Computed values

Q: What does BEEF-vdW give for I2 In1 K1 (space group R3m)?
A: The mean atomic volume is 47.4 Å^3/atom.

Task: estimate the hybrid DFT (HSE06) result for Li2 Mg1 Se4 Si1 (space group I4̄).
Answer: mean atomic volume 23.8 Å^3/atom

Task: estimate the DFT (r2SCAN) result for Si1 Ta1 Zr1 (space group I4/mmm).
Answer: mean atomic volume 18.1 Å^3/atom

Task: estimate the GAM result for tetragonal BaO₂ (space group I4/mmm) (-2% axial strain in the [100] direction).
Answer: mean atomic volume 17.3 Å^3/atom
Experimentally, unstrained BaO2 (I4/mmm) has a volume of 16.52 Å³/atom (diffraction).

Q: What does hybrid DFT (HSE06) give for In2SiS (space group R-3m)?
A: The mean atomic volume is 21.8 Å^3/atom.

Task: estimate the BEEF-vdW result for Hf1 Se2 Te2 Ti1 (space group P3̄m1) (+1.5% axial strain in the [112̄0] direction).
Answer: mean atomic volume 27.5 Å^3/atom

Q: What does DFT (r2SCAN) give for As2 In7 Sb5 (space group R3m) (-1.5% axial strain in the [112̄0] direction)?
A: The mean atomic volume is 33.1 Å^3/atom.

Task: estimate the BEEF-vdW result for Si1 Sr1 Zn1 (space group P6₃/mmc).
Answer: mean atomic volume 24.4 Å^3/atom

Task: estimate the hybrid DFT (HSE06) result for Br4 Cu2 K1 Li1 (space group I222) (-0.5% axial strain in the [010] direction).
Answer: mean atomic volume 29.4 Å^3/atom

Task: estimate the PET-OMAD-S (machine-learned potential) result for Al2 As1 Ga2 P2 Sb1 (space group Cmm2).
Answer: mean atomic volume 22.9 Å^3/atom

Q: What does EAM (force field) give for Ag1 Al1 Co2 (space group Fmmm)?
A: The mean atomic volume is 14.2 Å^3/atom.

Q: What does MS-PBEl give for Li5AlO4 (space group P2/m)?
A: The mean atomic volume is 7.9 Å^3/atom.
Experimentally, Li5AlO4 (Pmmn) has a volume of 9.36 Å³/atom (diffraction).

Task: estimate the N12 result for Fe1 O1 Sr3 (space group Pm3̄m).
Answer: mean atomic volume 26.1 Å^3/atom

Task: estimate the r2SCAN+D3(BJ) result for S2 Ti1 (space group R3̄m).
Answer: mean atomic volume 19.7 Å^3/atom
Experimentally, S2 Ti1 (C2/m) has a volume of 39.12 Å³/atom (diffraction).

Q: What does DFT-PBEsol give for Au2 In1 Pd1 (space group P4/mmm)?
A: The mean atomic volume is 17.0 Å^3/atom.

Task: estimate the DFT (r2SCAN) result for Al1 Be1 Ga1 Te4 (space group I4̄).
Answer: mean atomic volume 29.1 Å^3/atom

Task: estimate the DFT (r2SCAN) result for TaRuRhCu (space group Pmmm).
Answer: mean atomic volume 14.0 Å^3/atom

Task: estimate the SOGGA result for Te1 Zr5 (space group C2/m) (remark: doubtful: it relaxed to a cell whose proportions differ from the given one's by over 8%).
Answer: mean atomic volume 21.8 Å^3/atom

Q: What does PET-OMat-S (machine-learned potential) give for Al1 Mo1 N2 (space group I4₁/amd)?
A: The mean atomic volume is 9.4 Å^3/atom.

Task: estimate the DFT (r2SCAN) result for Cd2 Cl7 Tl3 (space group I4/mmm).
Answer: mean atomic volume 29.2 Å^3/atom

Task: estimate the DFT (r2SCAN) result for Al1 Ga1 Sc6 Si4 (space group C2/m).
Answer: mean atomic volume 18.7 Å^3/atom

Q: What does hybrid DFT (HSE06) give for Cu2HgPbS4 (space group I-42m) (at 2 GPa)?
A: The mean atomic volume is 21.6 Å^3/atom.

Task: estimate the DFT-PBEsol result for Al1 Hf5 N4 (space group I4/m) (P = 6 GPa).
Answer: mean atomic volume 12.6 Å^3/atom

Task: estimate the hybrid DFT (HSE06) result for In2 S1 Te2 (space group I4₁md).
Answer: mean atomic volume 41.3 Å^3/atom

Task: estimate the BEEF-vdW result for Y3AlHf2N4 (space group Cm).
Answer: mean atomic volume 15.6 Å^3/atom

Q: What does DFT (LDA) give for Al1 Ga2 P2 Sb1 (space group Cm)?
A: The mean atomic volume is 22.2 Å^3/atom.

Task: estimate the TM result for Cu2AlSi (space group Fm-3m).
Answer: mean atomic volume 12.8 Å^3/atom

Task: estimate the PET-OMAD-S+D3(BJ) (machine-learned potential) result for I2 Sr1 (space group R3̄m).
Answer: mean atomic volume 40.8 Å^3/atom
Measurements on I2 Sr1 (Pbca) find a volume of 41.18 Å³/atom (diffraction).

Task: estimate the hybrid DFT (HSE06) result for Au1 V8 (space group I4/mmm) ((001) biaxial strain, ε = -2%).
Answer: mean atomic volume 13.2 Å^3/atom

Task: estimate the WC result for RuSn (space group Pm-3m).
Answer: mean atomic volume 16.8 Å^3/atom

Task: estimate the DFT-PBEsol result for Li1 Pd3 Pt2 (space group P4/mmm).
Answer: mean atomic volume 14.1 Å^3/atom

Task: estimate the hybrid DFT (HSE06) result for Cd2 Mg1 Se3 (space group Cmc2₁).
Answer: mean atomic volume 28.1 Å^3/atom